PtS2 (P-3m1): theory against experiment

Density
- calculated, HSE06+D3: 8.42 g/cm³
- calculated, PBE+D3(BJ): 8.315 g/cm³
- calculated, vdW-DF-cx: 8.17 g/cm³
- experiment: 7.66 g/cm³ (298 K)
- experiment: 7.85 g/cm³ (hexagonal, 298 K)

Formation energy
- calculated, SevenNet-0+D3(BJ) (machine-learned potential): -0.461 eV/atom
- calculated, HSE06+D3: -0.425 eV/atom
- calculated, vdW-DF-cx: -0.415 eV/atom
- calculated, LDA: -0.555 eV/atom
- calculated, rev-vdW-DF2: -0.527 eV/atom
- calculated, PBE+D3(BJ): -0.464 eV/atom
- calculated, PET-OMat-S+D3(BJ) (machine-learned potential): -0.49 eV/atom
- experiment: -26.64 kcal/mol, or -0.3851 eV/atom (formation enthalpy, 298 K)
- experiment: -110.4 kJ/mol, or -0.3814 eV/atom (formation enthalpy, 298 K)

Band gap
- calculated, LDA: 0.00 eV
- calculated, PBEsol: 0.00 eV
- calculated, GFN1-xTB (tight binding): 0.00 eV
- calculated, HSE06: 0.58 eV
- calculated, SCAN: 0.16 eV
- calculated, optB86b-vdW: 0.29 eV
- calculated, MS2: 0.15 eV
- calculated, LDA+SOC: 0.00 eV
- calculated, QSGW: 0.63 eV
- calculated, optB88-vdW: 0.34 eV
- calculated, PBE: 0.00 eV
- calculated, LDA (VWN): 0.00 eV
- calculated, vdW-DF-cx: 0.07 eV
- calculated, rVV10: 0.00 eV
- experiment: 0.95 eV (layer-type structure)

Lattice constant c
- calculated, PBE+D3(BJ): 4.664 Å
- experiment: 5.019 Å (CdI2 type)
- experiment: 5.029 Å (CdI2 type)
- experiment: 5.039 Å (diffraction)
- experiment: 5.03 Å (CdI2 type (C6))

Volume
- calculated, SevenNet-0+D3(BJ) (machine-learned potential): 17.43 Å³/atom
- calculated, optB86b-vdW: 18.21 Å³/atom
- calculated, PET-OMAD-S+D3(BJ) (machine-learned potential): 16.09 Å³/atom
- calculated, optB88-vdW: 18.8 Å³/atom
- calculated, PET-OMat-S+D3(BJ) (machine-learned potential): 17.25 Å³/atom
- calculated, GFN1-xTB (tight binding): 16.14 Å³/atom
- calculated, PBE+D3(BJ): 17.26 Å³/atom
- calculated, LDA: 16.5 Å³/atom
- calculated, HSE06+D3: 17.05 Å³/atom
- calculated, vdW-DF-cx: 17.51 Å³/atom
- calculated, CHGNet 0.3.0+D3(BJ) (machine-learned potential): 17.29 Å³/atom
- calculated, rev-vdW-DF2: 18.56 Å³/atom
- calculated, rVV10: 19.12 Å³/atom
- experiment: 18.26 Å³/atom (diffraction)

Lattice constant a
- calculated, PBE+D3(BJ): 3.579 Å
- experiment: 3.55 Å (CdI2 type)
- experiment: 3.537 Å (CdI2 type)
- experiment: 3.542 Å (CdI2 type, single crystal)